MoMn3B4 [Cmc21, No. 36]
functional: r²SCAN
largest local moment: 2.50 μB
μ_0M_s: 1.17 T
absolute DOS spin polarization at EF: 35 %
energetic preference for ferromagnetism over the lowest-lying alternative ordering: 38.9 meV per magnetic atom

YMgSeS [Pmmn, No. 59], no spin
functional: r²SCAN
D_calc: 4.48 g/cm3
energy of cohesion: 4.61 eV per atom
N(EF): 0.28 per eV per atom

neodymium hafnate pyrochlore
functional: r²SCAN
D_calc: 8.30 g/cm3
formation energy ΔEcp relative to the most competing phases: -67 meV per atom
measured: density 8.38 g/cm³

K2LiVO4 [P21/c, No. 14]
functional: r²SCAN
volume: 16.0 Å³/atom
measured: K2LiVO4 (C2/m): volume 15.24 Å³/atom (diffraction)

Ca3Zr2O7 [Cmcm]
functional: r²SCAN+rVV10
volume: 13.5 Å³/atom

ScZrRu2 [Fm-3m], (110) surface
functional: r²SCAN
vacuum work function: 4.14 eV

SiSe4 [P-4, No. 81]
functional: r²SCAN+rVV10
formation energy: -0.16 eV per atom

FeCoNi6 [Fm-3m, No. 225]
functional: r²SCAN
D_calc: 9.04 g/cm3
formation energy ΔEcp relative to the most competing phases: 11 meV per atom
energy of cohesion: 4.70 eV per atom
N(EF): 0.78 per eV per atom

Fe4Ni3 [P-1], (-211) surface
functional: r²SCAN
surface formation energy: 2.29 J m-2

bismuth niobate (BiNbO4) [C2/c, No. 15]
functional: a fit to the RPA's screening (on r²SCAN's bands)
screening wave vector: 1.37 Å⁻¹

Sc2BiSe [R-3m, No. 166]
functional: r²SCAN
elastic shear modulus: 44 GPa
elastic modulus: 111 GPa

K6Mg3H4F8 [I-4m2, No. 119]
functional: r²SCAN
magnetic moment per atom: 0.00 Bohr magnetons per atom

Bi2InO6 [P42/mnm]
functional: r²SCAN
formation energy: -1.21 eV per atom

GeSbS [Pnna, No. 52]
functional: HSE06+D3
calculated minimum direct band gap: 2.28 eV
D_calc: 4.76 g/cm3
formation energy ΔEcp relative to the most competing phases: 45 meV per atom

CuTaMoO6 [P21, No. 4]
functional: r²SCAN, of the electrons alone, at long wavelengths
refractive index anisotropy (Δn): 0.546
optical index n: 2.993

Cs2NiGeO4 [Pca21, No. 29]
functional: r²SCAN+U
incompressibility: 63 GPa

TaW [Imma, No. 74]
functional: r²SCAN, from the Fermi surface
mean plasma frequency: 6.53 eV

Y3Ni3InSb2 [Imm2, No. 44], (001) surface, no spin
functional: r²SCAN
surface formation energy: 1.15 J m-2

CuAg2Zn3 [P-3m1, No. 164]
functional: r²SCAN
charge-current spin polarization Pj (majority spin positive): 0.00 %
ħω_p (minimum over directions): 8.55 eV
highest Drude plasma frequency along any direction: 9.21 eV
ρλ product: 8.5 10⁻¹⁶ Ω m²
resistivity times electron mean free path along the axis where the product is smallest: 8.3 10⁻¹⁶ Ω m²
highest ρλ among the transport axes: 9.1 10⁻¹⁶ Ω m²

MgAl3NOF12 [Cm, No. 8], (010) surface
functional: r²SCAN+rVV10
surface formation energy: 0.77 J m-2

Cr4Ga [R-3m, No. 166], temperature: 300, mass of: Ga, mass: 27.0
functional: Boltzmann equation in r²SCAN, with Ga's mass set to 27
remark: without scattering by spins
average lattice thermal conductivity at room temperature (BTE, r2SCAN) with the atomic mass of one element changed: 35.27 W m-1 K-1
lattice thermal conductivity along the most conductive direction at room temperature (BTE, r2SCAN, atomic mass of one element changed): 35.53 W m-1 K-1
lowest directional κL at room temperature (r2SCAN, phonon BTE, mass of one element altered): 34.76 W m-1 K-1
r2SCAN-BTE phonon thermal conductivity anisotropy factor (highest/lowest direction) at room temperature after changing the atomic mass of one element: 1.02
direction-averaged κL at room temperature without isotope scattering (r2SCAN phonon BTE, modified atomic mass for one element): 39.31 W m-1 K-1
a-axis lattice thermal conductivity κ_lat at room temperature with mass substitution on one element (r2SCAN, phonon BTE): 35.53 W m-1 K-1

TaOBr2 [C2/m, No. 12]
functional: vdW-DF-cx
D_calc: 6.57 g/cm3
formation energy ΔEcp relative to the most competing phases: 7 meV per atom

HfSnO4 [Cmmm, No. 65]
functional: DD-RSH-CAM with spin-orbit coupling
calculated energy gap: 5.41 eV

Cu2CdGeSe3S [Cm]
functional: Boltzmann equation in r²SCAN
fractional contribution of intermode tunnelling to κph at room temperature from the phonon Boltzmann equation in r2SCAN: 2.60 %
ratio of maximum to minimum directional lattice thermal conductivity at room temperature from the Boltzmann transport equation with the r2SCAN functional: 1.21
smallest principal value of the lattice thermal conductivity tensor at room temperature from the Boltzmann transport equation with r²SCAN: 3.64 W m-1 K-1
mean relative phonon linewidth at room temperature (BTE, r2SCAN): 3.57 %
orientationally averaged κ_lat at room temperature from r2SCAN: 4 W m-1 K-1